First-principles data

GGA-PBEsol predicts that a (100)-oriented surface of MoTa in Cmmm (9.6 Å thick) has a computed energy gap of 0.00 eV.
r²SCAN+rVV10 predicts that a (11-20)-oriented surface of WTiC2 in R-3m (4.5 Å thick) has a computed energy gap of 0.00 eV.
rev-vdW-DF2 predicts that a two-dimensional (2D) nanosheet of 2H-tungsten(IV) telluride (number of layers: 3) has a computed energy gap of 0.93 eV. In the lab, WTe2 (1T') shows a band gap of 0.06 eV (monolayer, film, epitaxial, approximate, spin-orbit gap, STS and ARPES).
r²SCAN predicts that SnGeTe2 in Cm has a computed energy gap of 0.23 eV.
GGA-PBEsol gives a (100)-oriented surface of Si3Ge2Sn in Imm2 (slab thickness 8.1 Å, H-passivated) a computed energy gap of 0.80 eV.
HSE06@PBE predicts that ordered Cs0.5K0.5Cl in Cmcm has a computed energy gap of 5.88 eV.
r²SCAN+rVV10 predicts that L10 AuPd has a computed energy gap of 0.00 eV.
LDA predicts that a two-dimensional (2D) nanosheet of 2H-vanadium(IV) telluride in P63/mmc (number of layers: 2) has a computed energy gap of 0.00 eV.
GW (G0W0 from PBE) predicts that ordered Zr0.5Ti0.5SiN2O in P1 has a computed energy gap of 4.56 eV.
RPBE predicts that InScSiGeO7 in P1 has a computed energy gap of 3.30 eV.
r²SCAN predicts that a (11-20)-oriented surface of ordered Hg0.2Zn0.8Se0.6Te0.4 in R3m (4.2 Å thick) has a computed energy gap of 2.49 eV.
HSE06@PBE gives a (010)-oriented surface of AlB2N3 in Cm (7.9 Å thick) a computed energy gap of 3.61 eV.
HSE06@PBE predicts that a two-dimensional (2D) nanosheet of α-germanium(II) selenide (number of layers: 4) has a computed energy gap of 1.40 eV. When GeSe (Pnma) is measured, the band gap is 1.26 eV (nanostructure, 4 layers, diffuse reflectance).
rSCAN predicts that a slab cut parallel to the (001) plane of caesium chloride (ca. 11 Å thick) has a computed energy gap of 5.26 eV.
LDA predicts that NbSnSe2S2 in P2/m has a computed energy gap of 0.00 eV.
r²SCAN+rVV10 predicts that YCI in C2/m has a computed energy gap of 0.00 eV. Measurements on it find a band gap of 0 eV (a metal, no gap).
HSE06@PBE predicts that a slab cut parallel to the (0001) plane of cadmium metastannate (thickness ≈ 15 Å, indices referred to the ordered cell) has a computed energy gap of 3.11 eV.
TPSS gives Al3As2Sb in Imm2 a computed energy gap of 1.11 eV.
r²SCAN predicts that a (10-11)-oriented surface of Zn2CaSb2 in P-3m1 (3.5 Å thick) has a computed energy gap of 1.03 eV. In experiments on bulk Zn2CaSb2 (P-3m1), the band gap is 0.26 eV (polycrystal, thermal gap from the Seebeck maximum).
r²SCAN gives ordered Sr0.25Ca0.75Si2 in C222 a computed energy gap of 0.00 eV.
PBEsol+D3 predicts that the (100) surface of CdHgTe2 in Pmn21 (6.9 Å film) has a computed energy gap of 1.79 eV.
LDA gives a two-dimensional (2D) nanosheet of rhombohedral diantimony triselenide (number of layers: 3) (remark: doubtful: the gap is so narrow that the bands may be crossed or inverted) a computed energy gap of 0.14 eV. Experimentally, bulk Sb2Se3 (Pnma) has a band gap of 1.2 eV (300 K).
HSE06@PBE predicts that Cd2CaAs2 in P-3m1 has a computed energy gap of 0.81 eV.
r²SCAN+rVV10 gives GaScO3 in P3m1 a computed energy gap of 2.22 eV.